DFT results

PET-OMAD-S+D3(BJ) (machine-learned potential) run on CdMg4S4Te (R3m, rhombohedral), (0001) biaxial strain, ε = +1% finished: average volume per atom = 24.2 Å³ per atom
PET-OMat-S (machine-learned potential) run on TiMoAlC (P-3m1) finished: average volume per atom = 13.7 Å³ per atom
GGA-PBEsol run on RhPtO4 (Cmmm, orthorhombic), -0.75% [010] uniaxial strain finished: average volume per atom = 10.5 Å³ per atom
LDA run on ScGa2AlO6 (Cm), +3% biaxial strain in the (001) plane finished: average volume per atom = 10.9 Å³ per atom
SevenNet-l3i5 (machine-learned potential) run on TaNS (C2/m, monoclinic) (remark: doubtful: it relaxed to a cell whose proportions differ from the given one's by over 8%) finished: average volume per atom = 20.1 Å³ per atom
MACE-MPA-0 (machine-learned potential) run on VBC (P-6m2, hexagonal) finished: average volume per atom = 7.4 Å³ per atom
GFN1-xTB (tight binding) run on hexagonal-diamond Ge (P63/mmc), -1.5% uniaxial strain along [11-20] finished: average volume per atom = 24.2 Å³ per atom; vs experiment: unstrained Ge (Fd-3m): volume = 22.64 Å³/atom (298 K, diffraction)
r²SCAN run on WRu3O8 (P2/m, monoclinic) finished: average volume per atom = 10.7 Å³ per atom